When GeSiO4 [Cmmm] (-1% biaxial strain in the (001) plane) is calculated with GAM, the cell volume per atom is 8.8 A^3/atom.
When TiMo2Zr6N3 [C2/m, no. 12] is calculated with HSE06, the DOS within ~0.4 eV of EF is 0.512 states/eV per atom, the Γ-point frequency of the computational cell's topmost phonon branch is 737.4 cm-1 and the excess enthalpy over a mechanical mixture of Immm MoZr2N and Immm TiZr2N is -19.22 meV atom⁻¹.
When Pt3CuAl2 [P3m1] (+3.6% biaxial strain in the (0001) plane) is calculated with HSE06, the lowest optical-branch frequency at the BZ center (negative for an imaginary mode) is 36.53 cm-1.
When BaSiN2 [I-42d] (+2.4% biaxial strain in the (110) plane) is calculated with SCAN, the energy relative to the unstrained structure is 7.552 meV atom⁻¹ and the average in-plane stress (σxx + σyy)/2 (tensile > 0) is 3.502 GPa.
We ran HSE06 on Li4IrCu [I422] and found that its DOS within ~0.2 eV of EF is 0.205 states/eV per atom.
When LaYW2N6 [Amm2, no. 38] is calculated with r²SCAN (remark: doubtful), the directionally averaged hole effective mass (harmonic mean) is 1.387 m0.
We ran rSCAN on Li2CdZnAs2 [R3m, no. 160] and found that its theoretical bandgap is 0.64 eV.
We ran optB88-vdW on In2Ga2As3Sb [P3m1, no. 156] (at 2 GPa) and found that its cell volume per atom is 27.7 A^3/atom.
We ran HSE06 on CaCdSi [F-43m, no. 216] (on the lattice of CaMgSi) and found that its theoretical lowest direct bandgap is 1.174 eV.
When BaSrLa4Zn2O10 [I422, no. 97] is calculated with r²SCAN, the volumetric mass density is 6.552 g/cm^3, the mean NN distance is 2.201 Å, the lattice parameter along the a axis is 6.871 Å, the c lattice constant is 11.50 Å, the mean nearest-neighbour (NN) distance of barium for a coordination number of 10 is 2.952 Å and the mean nearest-neighbour (NN) distance of strontium for a coordination number of 10 is 2.901 Å.
When MgPdTe [F-43m, no. 216] is calculated with HSE06, the DOS within ~0.2 eV of EF is 0.026 states/eV per atom.
We ran optB86b-vdW on Ta5Mo2 [I4/mmm] and found that its DOS within ~0.2 eV of EF is 1.014 states/eV per atom.
When TiCu2Al [Fm-3m, no. 225] (+3% uniaxial strain along [110]) is calculated with vdW-DF2, the cell volume per atom is 14.7 A^3/atom. As measured, unstrained TiCu2Al (Fm-3m) has a volume of 13.66 Å³/atom (diffraction).
We ran DD-RSH-CAM on Cd2HfO4 [C2/m, no. 12] (+2.25% biaxial strain in the (001) plane) and found that its theoretical bandgap is 4.28 eV.
When Ga3NP2 [Imm2, no. 44] (+0.8% biaxial strain in the (001) plane) is calculated with PBEsol, the lattice parameter along the a axis is 3.654 Å, the lattice parameter b is 11.02 Å, the c lattice constant is 5.042 Å, the volumetric mass density is 4.664 g/cm^3, the mean NN distance is 2.102 Å and the shortest Ga–neighbor distance in the first coordination shell is 1.962 Å.
We ran vdW-DF3-opt2 on W2IrAg [Pmmm, no. 47] and found that its cell volume per atom is 15.4 A^3/atom.
We ran PBEsol on AlPS2Se2 [P1] and found that its K0 is 23 GPa.
We ran LAK on Sr3SSe2 [P-3m1, no. 164] (+0.5% uniaxial strain along [1-100]) and found that its energy relative to the unstrained structure is 0.118 meV atom⁻¹ and its uniaxial normal stress (compression negative) is 0.359 GPa.
We ran r²SCAN on AlSiP [P3m1] (-1.5% uniaxial strain along [0001]) and found that its avg. transverse strain εT is 0.291 %.
We ran DD-r²SCANH+SOC on Cs2Ag2ZrS4 [C222, no. 21] and found that its theoretical bandgap is 3.88 eV.
When pyrite-type GeN2 [Pa-3] (+0.5% biaxial strain in the (001) plane) is calculated with RS-DDH, the theoretical bandgap is 3.70 eV.
We ran HSE03+SOC on Ba4PO [P2/m] and found that its DOS within ~0.2 eV of EF is 0.743 states/eV per atom.
We ran PBEsol on Mo3WO12 [P1] (+3% biaxial strain in the (001) plane) and found that its cell volume per atom is 13.6 A^3/atom.
When WRu2Ni [I4/mmm, no. 139] is calculated with SevenNet-0 (machine-learned potential), the ΔHf is -0.10 eV per atom.
When K2PbSe2O8 [R-3m, no. 166] (-2.4% biaxial strain in the (11-20) plane) is calculated with r²SCAN, the energy relative to the unstrained structure is 4.818 meV atom⁻¹ and the average in-plane stress (σxx + σyy)/2 (tensile > 0) is -2.193 GPa.
We ran PBEsol+D3 on Cd2SnSiP4 [I-4] and found that its theoretical lowest direct bandgap is 1.253 eV.
We ran MVS on Ta3V [Cmcm, no. 63] and found that its DOS within ~0.2 eV of EF is 1.318 states/eV per atom.
We ran PBEsol on CaZnGe [F-43m] and found that its ΔHf is -0.38 eV per atom.
When Ca2PtPd [Fm-3m, no. 225] is calculated with r²SCAN, the DOS within ~0.2 eV of EF is 0.225 states/eV per atom, the Voigt–Reuss–Hill shear modulus is 24.18 GPa, the polycrystalline Young's modulus (Hill) is 65.15 GPa, the stiffness matrix element C11 is 90.21 GPa, the stiffness matrix element C12 is 61.50 GPa and the stiffness matrix element C44 is 34.29 GPa.
When Ag4SrPbO4 [C2] is calculated with PBEsol, the mean nearest-neighbour (NN) distance of lead for a coordination number of 4 is 2.326 Å and the mean nearest-neighbour (NN) distance of strontium for a coordination number of 4 is 2.417 Å.
We ran HSE06 on Li2SnGeSe4 [Cm, no. 8] and found that its volumetric mass density is 4.327 g/cm^3, its mean NN distance is 2.470 Å, its lattice parameter along the a axis is 8.670 Å, its lattice parameter b is 9.635 Å, its c lattice constant is 6.261 Å and its ∠(a, c) of the conventional cell is 130.1 deg.
We ran HSE06 on LaPtAl3 [I4mm] and found that its lowest optical-branch frequency at the BZ center (negative for an imaginary mode) is 81.72 cm-1.